bismuth chloride oxide (BiOCl), two-dimensional (2D) nanosheet by HSE06@PBE => ionization energy 8.15 eV
sulphur dioxide (SO$_{2}$) (Aea2), at 3 GPa by DFT (LDA) => volume 12.8 Å³/atom; vs measured: SO2 (Aea2) at ambient pressure: volume = 18.45 Å³/atom (143 K, diffraction)
KBaAs (F$\bar{4}$3m) by SOGGA => formation energy -0.71 eV/atom
Na2MnSiSe4 (P-4) by TASK => largest spin moment on one atom 4.476 μB